## Hf2Ta3Nb2C7 (I4mm), +1% biaxial strain in the (001) plane
PBEsol results
atomic volume: 11.5 Å^3/atom

## sudburyite (PdSb) (P63/mmc)
PBE results
atomic volume: 21.2 Å^3/atom
expt.: volume = 20.10 Å³/atom (diffraction)

## ordered W0.5Mo0.5O3 (P4mm)
vdW-DF2 results
formation enthalpy: -2.33 eV atom⁻¹

## Pd2RuIrGe2 (P-6m2)
SevenNet-l3i5 (machine-learned potential) results
remark: without LO-TO splitting
highest phonon wavenumber at q = 0 (without LO–TO splitting): 243 1/cm

## RuNi2Ga (Fm-3m)
LAK results
average DOS within approximately ±0.2 eV of the Fermi level: 0.669 states/eV per atom
mean Fermi velocity ⟨vF⟩: 4.230 10⁵ m/s
spin polarization near EF: -44.07 %
largest atomic spin magnetic moment: 1.794 μ_B

## Li3Ag (Fm-3m)
PW91 results
average DOS within approximately ±0.2 eV of the Fermi level: 0.374 states/eV per atom
mean Fermi velocity ⟨vF⟩: 7.592 10⁵ m/s
G_Hill: 7.86 GPa
isotropic Young's modulus in the Voigt–Reuss–Hill (VRH) scheme: 21.44 GPa
C11: 28.07 GPa
C12: 25.47 GPa

## LaGaO3 (P63/mmc)
PBE results
atomic volume: 14.5 Å^3/atom
expt.: LaGaO3 (Pnma): volume = 11.74 Å³/atom (diffraction)

## GeSi3 (Cm), -2% uniaxial strain along [001]
MACE-MPA-0 (machine-learned potential) results
elastic strain energy: 2.613 meV/atom
uniaxial stress (tension positive): -1.834 GPa

## Zr2GeSiO8 (P3), uniaxial [11-20] strain of +1.5%, laterally clamped
PBE+SOC results
calculated band gap: 4.88 eV

## gamma-CuTi-type ZrAg
EAM (force field) results
remark: doubtful: it relaxed to a cell whose proportions differ from the given one's by over 8%
atomic volume: 20.4 Å^3/atom
expt.: volume = 19.85 Å³/atom (diffraction)

## InB7N8 (Cmm2), pressure: 4 GPa
HSE06 results
calculated direct band gap: 3.954 eV

## Sr2CaGa3Sn3H3 (R3)
PBE results
CBM effective mass: 0.31 m₀

## Sc3AlGe (Pm-3m)
r2SCAN results
G_Hill: 43.51 GPa
isotropic Young's modulus in the Voigt–Reuss–Hill (VRH) scheme: 106.5 GPa
C11: 178.2 GPa
C12: 7.09 GPa
C44: 26.67 GPa
Poisson's ratio νH in the Hill approximation: 0.223

## TaW (I41/amd)
MACE-MPA-0 (machine-learned potential) results
atomic volume: 17.0 Å^3/atom

## LiNbO3 (P4/mbm)
PET-OMAD-S (machine-learned potential) results
atomic volume: 11.2 Å^3/atom
expt.: LiNbO3 (R3c): volume = 10.62 Å³/atom (diffraction)

## Mg4CdS5 (I-4m2)
SevenNet-0 (machine-learned potential) results
atomic volume: 23.7 Å^3/atom

## PbMgSSe (Pmm2)
PBE results
CBM effective mass: 0.46 m₀

## Y4Sc2InGaN8 (Cm), (001)-plane biaxial strain: -1.2%
r2SCAN results
CBM effective mass: 0.33 m₀

## α-quartz SiO2 (P3121)
r2SCAN results
formation enthalpy: -3.06 eV atom⁻¹
expt.: formation enthalpy = -910.94 kJ/mol (alpha quartz)

## Co2PtNiSi4 (Pm), (010)-plane biaxial strain: -1%
GFN1-xTB (tight binding) results
remark: doubtful: it relaxed to a cell whose proportions differ from the given one's by over 8%
atomic volume: 13.4 Å^3/atom

## hcp Pd (P63/mmc), (10-10)-plane biaxial strain: -2%
EAM (force field) results
remark: without LO-TO splitting
highest phonon wavenumber at q = 0 (without LO–TO splitting): 220 1/cm

## LiAlSe2 (R-3m)
LDA results
bulk modulus B0: 58 GPa

## B2 CoAl (Pm-3m)
CHGNet 0.3.0 (machine-learned potential) results
G_Hill: 55.65 GPa
isotropic Young's modulus in the Voigt–Reuss–Hill (VRH) scheme: 150.5 GPa
C11: 225.4 GPa
C12: 142.5 GPa
C44: 67.80 GPa
Poisson's ratio νH in the Hill approximation: 0.352
expt.: Young's modulus = 300 GPa

## RhCo2Ni (P3m1)
PBE results
crystal density: 9.732 g/cm³
mean NN distance: 2.492 Å
unit cell dimension a: 2.592 Å
lattice parameter c: 8.194 Å
⟨dNN⟩ (Rh site, 12-fold coordination): 2.602 Å

## ordered PbTe0.75Se0.25 (Pm-3m)
PBEsol results
crystal density: 8.344 g/cm³
mean NN distance: 3.178 Å
unit cell dimension a: 6.357 Å
⟨dNN⟩ (Pb site, 6-fold coordination): 3.178 Å

## TiMoS4 (P-6m2), ε_[1-100] = +1.5%, uniaxial
LDA results
atomic volume: 17.4 Å^3/atom

## GaSe, 2D slab
r2SCAN results
unit cell dimension a: 3.770 Å
mean NN distance: 2.453 Å
thickness between the outermost atoms: 4.760 Å

## HfTaNi6 (P-6m2)
PBEsol results
average DOS within approximately ±0.2 eV of the Fermi level: 0.464 states/eV per atom

## PtPdSi2 (Pmc21), under +3% shear between [010] and [100]
PBEsol results
calculated band gap: 0.00 eV

## ZrPCl (P3m1)
r2SCAN+rVV10 results
formation enthalpy: -1.37 eV atom⁻¹

## Fe2Mo (P63/mmc)
PBEsol results
remark: doubtful
unit cell dimension a: 4.612 Å
lattice parameter c: 7.634 Å
crystal density: 9.807 g/cm³
mean NN distance: 2.413 Å
distance from iron to the closest atom in its first coordination shell: 2.251 Å
longest center-to-vertex distance in the Fe coordination polyhedron: 2.361 Å
expt.: a = 4.745, c = 7.734 Å (MgZn2 type, X-ray diffraction)

## CaCoCrO4 (Pnma)
PBE+U results
largest atomic spin magnetic moment: 2.940 μ_B